Simulation summary

Ca3GeBr8 (#166) by HSE06 -> computed layer band gap 4.25 eV
calcium titanium oxide (Ca2TiO4) (#62), interstitial calcium (Ca_i) by r2SCAN with HSE06 band edges (remark: further charges may be stable) -> emission width at 300 K (hole capture at charge +1) 0.70 eV
SnSe0.1S0.9 (#62), statistically disordered mixed crystal by HSE06 -> computed band gap with spin-orbit coupling 1.14 eV, computed least direct gap 1.47 eV, computed gap bowing 0.00 eV; vs lab value: SnS0.9Se0.1 (alloy, orthorhombic, Pnma): smallest direct gap = 1.26 eV (film, UV-Vis transmission)
η-Ti3NiAl2O, neutral vacant titanium site (Va_Ti), at the Ti-rich extreme by r2SCAN -> unrelaxed formation energy 2.91 eV, change of net moment 0.0 μB
scandium telluride (Sc5Te2) (#63), (010) surface plane, outermost layer Sc, subsurface Te and 2 Sc by r2SCAN -> work function 2.48 eV
rock-salt CaSe (#225), calcium vacancy diffusion, ion charge: 2, path: the easiest by HSE06 on a learned potential's paths -> migration barrier 1.74 eV
3R-WSe2, neutral vacant tungsten site (Va_W), at the W-rich extreme by r2SCAN+rVV10 -> unrelaxed formation energy 5.65 eV, change of net moment 0.0 μB
Mg2GaPN4 (#31), neutral vacant nitrogen site (Va_N), Wyck. 4b, frac. coords. 0.22 0.81 0.09, N-rich environment by r2SCAN -> unrelaxed formation energy 4.18 eV, change of net moment 1 μB
strontium rhodium germanide (SrRh2Ge2) (#139), isolated Ba solute atom by r2SCAN (remark: it replaces Sr) -> heat of solution at saturation 0.25 eV, change of volume 7.0 Å³ per solute atom
Tm4O4(BO3)Cl (#14), substitutional zirconium on the thulium site (Zr_Tm), 4e (0.07, 0.62, 0.41), under optimal growth conditions for forming this defect by r2SCAN with HSE06 band edges -> formation energy with Fermi level in mid gap -0.29 eV
α-Al2O3, defect pair of substitutional carbon on the oxygen site and substitutional zirconium on the aluminum site (C_O–Zr_Al) by HSE06 (remark: C_O–Zr_Al(+7) has rearranged away from the named sites; C_O–Zr_Al(+7) may not be converged; the host may rearrange around C_O–Zr_Al(+7); C_O(+6) may not be converged) -> binding energy (positive if they attract) (Fermi level at the valence band's top) -2.65 eV
AgGa0.25In0.75Se2 (#122), statistically disordered mixed crystal by r2SCAN+rVV10 -> mean nearest neighbour distances (In–Se) 2.60 Å, mean nearest neighbour distances (Ga–Se) 2.42 Å
MgSe0.244Te0.756 (#216), statistically disordered mixed crystal by r2SCAN+rVV10 -> mixing energy 10.8 meV/atom, interaction parameter 0.117 eV per shared site, density 3.70 g/cm³, volume above Vegard's law -0.2 %
lanthanum aluminum germanide (La2Al3Ge4) (#64), (001) surface plane, outermost layer half a layer of Al, subsurface Ge by r2SCAN -> surface energy 0.85 J/m²
BiSeBr (#186) by r2SCAN+rVV10 -> formation energy -0.63 eV per atom
ordered Mg0.5Cd0.25Zn0.25Se (#121), substitutional aluminum on the magnesium site (Al_Mg), at the defect's most favorable μ limit by r2SCAN+rVV10 with HSE06 band edges -> formation energy with Fermi level at valence band top (charge +1) -1.79 eV, formation energy with Fermi level at valence band top (charge 0) 0.89 eV